Within vdW-DF-C09, ScCu4Ga (F-43m) is found to have an atomic volume of 13.5 Å^3/atom.

SrAgCuZn (R3m) was studied in r²SCAN+D3(BJ)-ATM, where its atomic volume equals 22.1 Å^3/atom.

w-BAs was studied in optB86b-vdW, where its atomic volume equals 13.9 Å^3/atom. When BAs (F-43m) is measured, the volume is 13.63 Å³/atom (diffraction).

Ti3Mo (Amm2) was studied in GGA-PBEsol, where its atomic volume equals 16.1 Å^3/atom.

Within r²SCAN, VNbSiGe (Pmm2) is found to have an atomic volume of 15.1 Å^3/atom.

Within r²SCAN, Y3InN (Pm-3m) (+1.5% biaxial strain in the (001) plane) is found to have an atomic volume of 22.8 Å^3/atom.

Within GGA-PBEsol, BaAuGe3 (I4mm) is found to have an atomic volume of 22.1 Å^3/atom.

Within GGA-PBEsol, Zn3NCl2I (Pm) is found to have an atomic volume of 21.3 Å^3/atom.

In2B2N2SbAs (Cm) was studied in HSE06, where its atomic volume equals 15.9 Å^3/atom.

Bi4Sb2Se3 (P-3m1) was studied in r²SCAN+D3(BJ), where its atomic volume equals 30.1 Å^3/atom.

Within r²SCAN, Mg7CdO8 (Pmmm) is found to have an atomic volume of 9.8 Å^3/atom.

LuAl2Si2 (P-3m1) (+1.6% biaxial strain in the (0001) plane) was studied in PBEsol+D3, where its atomic volume equals 18.9 Å^3/atom.